Computed values

[rev-vdW-DF2] CuAlTi₂O₆ (#146) (remark: doubtful): harmonic mean of the directional hole effective masses = 4.305 mₑ
[MACE-MPA-0 (machine-learned potential)] V6FeNi (Pm-3): atomic volume = 12.3 Å^3/atom
[PBEsol] BaS (P63/mmc), +0.8% uniaxial strain along [1-100]: lattice parameter along the a axis = 4.398 angstrom, length of lattice vector c = 7.673 angstrom, calculated density = 4.402 g/cm³, avg. NN distance r_NN = 3.175 angstrom, shortest S nearest-neighbour distance = 3.175 angstrom, distance from sulfur to the furthest atom in its first coordination sphere = 3.180 angstrom [expt.: unstrained BaS (Fm-3m): density 4.33 g/cm³ (x-ray)]
[PBEsol] HfZrO4 (Cm), on the lattice of HfTiO4: avg. NN distance r_NN = 1.947 angstrom, mean radius of the first coordination shell around the zirconium site = 2.026 angstrom
[rev-vdW-DF2] Ta₃WC₄ (#166), +1% [0001] uniaxial strain: average DOS within approximately ±0.2 eV of the Fermi level = 0.341 states/eV per atom
[PBEsol] CuSn (#191), (0001) biaxial strain, ε = +1.2%: atomic volume = 18.9 Å^3/atom [expt.: unstrained CuSn (P63/mmc): volume 19.33 Å³/atom (diffraction)]
[PET-OMat-S (machine-learned potential)] TiPt₂Se₄Te₂ (#12) (remark: doubtful: it relaxed to a cell whose proportions differ from the given one's by over 8%): enthalpy of formation = -0.52 eV atom⁻¹
[r2SCAN+D3(BJ)] Pt₄SSe₄Te₃ (#8), (001) biaxial strain, ε = +2.4%: average DOS within approximately ±0.4 eV of the Fermi level = 0.242 states/eV per atom, E_strained − E_unstrained = 8.432 meV per atom, mean in-plane stress (negative in compression) = 2.488 GPa
[LDA] TiWRu2N2 (P4mm): enthalpy of formation = -0.07 eV atom⁻¹
[PBE] YSc₂In₂N₅ (#160), (0001) biaxial strain, ε = -1.5%: harmonic mean of the directional hole effective masses = 0.423 mₑ, E_strained − E_unstrained = 7.520 meV per atom, mean in-plane stress (negative in compression) = -6.316 GPa
[PBEsol] Ti2CrN3 (P-3m1): average DOS within approximately ±0.2 eV of the Fermi level = 0.483 states/eV per atom, spin polarization near the Fermi level = 13.90 %, maximum local spin moment = 2.035 Bohr magnetons
[PBE+U] Gd₂AlGe₂ (#15): maximum local spin moment = 6.990 Bohr magnetons
[r2SCAN+D3(BJ)] WMo₃S₆Se₂ (#8), P = 1.5 GPa: lattice parameter along the a axis = 25.18 angstrom, unit-cell parameter b = 3.188 angstrom, length of lattice vector c = 5.518 angstrom, calculated density = 6.314 g/cm³, avg. NN distance r_NN = 2.416 angstrom, shortest Mo nearest-neighbour distance = 2.392 angstrom
[PBEsol] AlSbP₂Br₂ (#10), P = 2 GPa: lattice parameter along the a axis = 4.600 angstrom, unit-cell parameter b = 3.839 angstrom, length of lattice vector c = 7.662 angstrom, calculated density = 4.597 g/cm³, avg. NN distance r_NN = 2.447 angstrom, shortest P nearest-neighbour distance = 2.115 angstrom
[AM05] Li₂FeCoO₄ (#10): average DOS within approximately ±0.2 eV of the Fermi level = 0.457 states/eV per atom, spin polarization near the Fermi level = -11.35 %, maximum local spin moment = 3.667 Bohr magnetons
[PW91] CoAg₃ (#25), -3% [100] uniaxial strain: average DOS within approximately ±0.2 eV of the Fermi level = 0.905 states/eV per atom, spin polarization near the Fermi level = -68.02 %, maximum local spin moment = 1.785 Bohr magnetons